Computed values

According to r²SCAN, MnW₃B₄ [No. 25] has a maximum on-site magnetic moment of 2.52 μB, a magnetization of 0.39 T, an absolute DOS spin polarization at EF of 10 % and an energy by which FM order is favored over the best competing order of 7 meV per magnetic atom. According to r2SCAN+rVV10, the (201) surface of Cs4Au [Cmmm] has a workfunction of 2.0 eV. According to HSE06, enargite-type Cu₃PSe₄ has a calculated E_gap of 1.1 eV. As measured, it has a band gap of 1.35 eV (optical band gap). At the r²SCAN level, SnGeO₄ [No. 65] shows a G-modulus of 118 GPa and a modulus of elasticity of 302 GPa. According to r²SCAN, CuHf₂Si₂ [No. 12] has a mass per unit volume of 10.03 g/cm3, an energy relative to the most stable decomposition products of 9 meV atom⁻¹, a cohesive energy Ec of 5.91 eV/atom and a density of states at the Fermi level of 0.36 per eV per atom. At the r2SCANh level, YLi₅S₄ [No. 10] shows a magnetization M of 0.0 μB per atom. According to the study of doping limits (r2SCAN+rVV10, against HSE06's band edges), Cd₂TeSe [No. 115] has a depth of the n-type pinning level below the bottom of the conduction band of -0.65 eV, a p-type pinning level E_pin − E_VBM of -0.18 eV and a doping limit (lesser of n-type and p-type) of -0.65 eV. At the HSE06 level, Tm2(CN2)3 [C2/m] (remark: 4f levels left out) shows a calculated E_gap of 3.6 eV. According to r2SCAN+rVV10, Sm₃SbO₃ [No. 12] has a vertical energy gap from the conduction band edge to the next band up of 0.40 eV, a minimum energy spacing between the highest and second-highest valence bands near the band edge of 0.05 eV, a mh* along the lightest direction of 0.12 mₑ, an effective hole mass mh* along the direction of largest mass of 5.15 mₑ, a splitting between the spin-up and spin-down valence band maxima of 0.00 eV and an energy separation between the highest and second-highest valence bands at the VBM k-point of 0.19 eV. According to r2SCAN+U, ScPO4 [Pnma] has a G-modulus of 40 GPa and a modulus of elasticity of 95 GPa. At the the study of doping limits (r2SCAN, against HSE06's band edges) level, Zn₂SrK₂O₄ [No. 52] shows a p-type pinning level E_pin − E_VBM of 0.98 eV and a depth of the n-type pinning level below the bottom of the conduction band of 1.31 eV. According to r2SCANh, Li16Tl15CuZn16S32 [P1] (no spin) has a mass per unit volume of 5.28 g/cm3.